Computed values

Crystal	Space group	Theory	Result	observed
B2 ruthenium aluminide	No. 221	MACE-MPA-0 (machine-learned potential)	Voigt–Reuss–Hill shear modulus 120.6 GPa; isotropic Young's modulus in the Voigt–Reuss–Hill (VRH) scheme 298.6 GPa; single-crystal elastic constant C11 354.8 GPa; single-crystal elastic constant C12 107.8 GPa; single-crystal elastic constant C44 118.7 GPa; Poisson's ratio (Voigt–Reuss–Hill average) 0.238	shear modulus 106 GPa (polycrystal, experimental column of Table 8), Young's modulus 267 GPa (B2), Poisson's ratio 0.28 (polycrystal, experimental column of Table 8)
MoO<sub>6</sub>Sr<sub>2</sub>Ti	No. 87	DFT (LDA)	D(E) averaged from about 0.2 eV below to about 0.2 eV above E<sub>F</sub> 0.315 states/eV per atom; maximum spin magnetic moment on a single atom 0.000 μB	-